r²SCAN run on BaSnF6 (space group R-3m), (11-20) surface finished: ionisation energy = 9.6 eV
r²SCAN+rVV10 run on PdInCl7 (001) surface (space group C2/m, No. 12) finished: ionisation energy = 7.1 eV
r²SCAN+rVV10 run on wurtzite zinc oxide (10-10) surface finished: ionisation energy = 5.9 eV [experimental value: ionisation energy = 8 eV ((10-10) face)]
r²SCAN+rVV10 run on TaO(AsO4) (space group P4/n, No. 85), (001) surface finished: ionisation energy = 9.3 eV
r²SCAN+D4 run on tetragonal BiOCl (space group P4/nmm), (001) surface finished: ionisation energy = 7.8 eV
r²SCAN run on indium oxyfluoride (InOF) (space group Fddd, No. 70), (110) surface finished: ionisation energy = 7.3 eV
r²SCAN run on HgZr2TiS6 (0001) surface (space group P-3m1, No. 164) finished: ionisation energy = 6.0 eV
r²SCAN run on calcium uranate (CaUO4) (space group R-3m, No. 166), (01-12) surface finished: ionisation energy = 6.8 eV